Computed values

NbAg intermetallic (Cmmm, orthorhombic)
functional: PBE
V/N: 17.9 Å³/atom

Re2N3F3 (C2, monoclinic)
functional: rev-vdW-DF2
V/N: 12.6 Å³/atom

PbSbAsO6 (P312, trigonal), (0001)-plane biaxial strain: +2.4%
functional: LDA
V/N: 13.6 Å³/atom

TiTaNb2Co4 intermetallic (Amm2, orthorhombic), uniaxial strain ε = -0.8% along [001]
functional: PBEsol
V/N: 13.3 Å³/atom

B1 InAs, uniaxial strain ε = +0.8% along [110]
functional: GFN1-xTB (tight binding)
V/N: 19.5 Å³/atom
experiment: unstrained InAs (F-43m): volume 27.79 Å³/atom (diffraction)

W2O3S3 (Cmmm)
functional: PET-OMAD-S (machine-learned potential)
V/N: 18.7 Å³/atom

bulk Janus 3R-MoSSe, (0001)-plane biaxial strain: +2%
functional: GFN1-xTB (tight binding)
remark: doubtful: it relaxed to a cell whose proportions differ from the given one's by over 8%
V/N: 19.4 Å³/atom

Cs2Ba2Cl3I3 (Pmmm, orthorhombic)
functional: PET-OMAD-S+D3(BJ) (machine-learned potential)
V/N: 48.1 Å³/atom

pyrochlore Cd2Ta2O7
functional: PBEsol
V/N: 12.8 Å³/atom
experiment: volume 12.71 Å³/atom (diffraction)

GeSi5 (Pmma, orthorhombic)
functional: r²SCAN
V/N: 20.6 Å³/atom

ordered Sn0.5Si0.5O2 (F-43m, cubic), under 1.5 GPa
functional: PET-OMat-S (machine-learned potential)
V/N: 22.4 Å³/atom

nitratine (NaNO3) (R-3c), +1.5% biaxial strain in the (0001) plane
functional: PBEsol
V/N: 12.6 Å³/atom
experiment: unstrained NaNO3 (R-3c): volume 12.50 Å³/atom (diffraction)

ordered Zn0.5Hg0.5S (P-4m2, tetragonal)
functional: PBE
V/N: 23.6 Å³/atom

cubic Li2S
functional: PBE+D4
V/N: 14.9 Å³/atom
experiment: volume 15.62 Å³/atom (diffraction)

FeB-type TiSi (Pnma), -0.75% uniaxial strain along [001]
functional: PBE
V/N: 14.8 Å³/atom

Hf6CN5 (C2/m, monoclinic), uniaxial strain ε = +0.8% along [100]
functional: PBE
V/N: 11.9 Å³/atom